Simulation summary

Formula, Symmetry, System, Theory, Remark, Result, experiment
L12 VPd3, -, +0.75% uniaxial strain along [111], LAK, not the ground state; doubtful, net magnetic moment 0.37 μB/atom, -
A-type yttrium(III) oxide, -, +3.6% shear strain between [0001] and [11-20], PBEsol, without LO-TO splitting, highest zone-center phonon frequency 511 cm-1, "unstrained Y2O3 (Ia-3): highest zone-centre phonon = 592 cm⁻¹ (powder, Raman)"
Cd4 Hg2 S3 Te3, Cm, -, Stillinger-Weber (force field), -, shear modulus (Hill average) 23.16 GPa; Young's modulus (Hill average) 60.37 GPa; Poisson's ratio (Hill average) 0.303; longitudinal speed of sound in a polycrystal 3.600 km/s; transverse speed of sound in a polycrystal 1.914 km/s; elastic Debye temperature 207.0 K, -
zinc silicon diarsenide, R3m, -, MS-PBEl, -, volume 22.0 Å³/atom, -